hexagonal tungsten sulfide (WS2) [P63/mmc, No. 194], +1% (0001) biaxial strain | HSE06 | computed minimum direct band gap: 2.237 eV [experiment: unstrained WS2 (P63/mmc): smallest direct gap 1.97 eV (spectroscopic ellipsometry)]
rhombohedral BrCl4Na5 [R-3m, No. 166], -2.25% (0001) biaxial strain, out-of-plane dimension fixed | PBEsol0 | computed minimum direct band gap: 6.216 eV